Formula, Space group, System, Method, Remark, Result, experiment
hexagonal InTaS2, No. 187, -, WC, -, volume 20.3 Å³ per atom, -
L12 CdPt3, -, (001) in-plane biaxial strain of -1.6%, r2SCAN+SOC, -, "density of states within about 0.2 eV of the Fermi level 0.866 states/eV per atom; mean Fermi velocity 3.946 10⁵ m/s; energy relative to the unstrained cell 5.422 meV/atom; mean in-plane stress, positive in tension -3.568 GPa", -
tetragonal InBa2O3Cl, No. 129, -, MACE-MPA-0 (machine-learned potential), -, volume 20.4 Å³ per atom, -
Cs2LuAgBr6, Fm-3m, -, r2SCAN, -, formation energy -1.92 eV per atom, -
cubic PtCo3N, No. 221, (001) in-plane biaxial strain of +2%, r2SCAN+rVV10, -, density of states within about 0.2 eV of the Fermi level 0.753 states/eV per atom; spin polarisation near the Fermi level -78.87 %; largest spin moment on one atom 1.826 μB, -
Ga2Al3As4P, R3m, -, PBEsol, -, elastic constant C13 37.38 GPa; elastic constant C33 146.4 GPa; elastic constant C44 37.29 GPa; Poisson's ratio (Hill average) 0.260; Vickers hardness (empirical estimate) 6.388 GPa; longitudinal speed of sound in a polycrystal 5.631 km/s, -
cubic PdIrHfSc, No. 216, -, mBEEF, -, volume 17.2 Å³ per atom, -
tetragonal ordered BaS0.5Te0.5, No. 123, -, MS0, -, energy relative to the R-3m structure 58.49 meV/atom, -
cubic PbCd3Se4, No. 221, -, PET-OMat-S (machine-learned potential), -, elastic Debye temperature 219.7 K, -
orthorhombic Mg2CaSe3, No. 71, -, MS-B86bl, -, calculated band gap 2.69 eV, -
CsCl-type CuPd, -, -, PBEsol, -, volume 13.0 Å³ per atom, volume 13.34 Å³/atom (diffraction)
orthorhombic InCu4La, No. 65, -, HSE03, -, density of states within about 0.2 eV of the Fermi level 0.431 states/eV per atom, -
tetragonal Al3P2Sb, No. 119, under uniaxial strain of +2% in the [001] direction, QSGW, -, calculated band gap 1.73 eV, -
zircon-type ZrSiO4, -, (110) in-plane biaxial strain of -1%, PBEsol, without LO-TO splitting, highest zone-center phonon 1013 cm⁻¹, "unstrained ZrSiO4 (zircon, tetragonal, I41/amd): highest zone-centre phonon 1008 cm⁻¹ (Raman spectroscopy)"
tetragonal ordered W0.5Mo0.5Ru, No. 123, -, r2SCAN, -, lowest optical phonon at the zone centre (negative if imaginary) 119.4 cm⁻¹, -
AuGaS2, I-42m, -, r2SCAN, -, formation energy -0.48 eV per atom, -
orthorhombic LiKSe, No. 62, -, PBEsol, -, mean electronic relative permittivity 4.282; long-wavelength refractive index (mean over directions) 2.069, -
cubic CuNiRhSc, No. 216, -, BLYP, -, mean Fermi velocity 3.638 10⁵ m/s, -
rhombohedral Cu2CoLa, No. 160, -, r2SCAN+rVV10, -, density of states within about 0.2 eV of the Fermi level 0.839 states/eV per atom; mean Fermi velocity 3.124 10⁵ m/s, -
cubic BeLi2Si, No. 216, -, PBEsol, without LO-TO splitting, highest zone-center phonon 484 cm⁻¹, -
trigonal strontium disilicide, No. 164, -, TM, -, density of states within about 0.4 eV of the Fermi level 0.264 states/eV per atom, -
In3AlPSb3, R3m, -, HSE06, -, formation energy -0.25 eV per atom, -
tetragonal Co2YSiSb, No. 107, -, SevenNet-l3i5 (machine-learned potential), -, formation energy -0.66 eV per atom, -
Tl2Ga2AlAs5, R3m, -, HSE06, -, density of states within about 0.2 eV of the Fermi level 0.019 states/eV per atom, -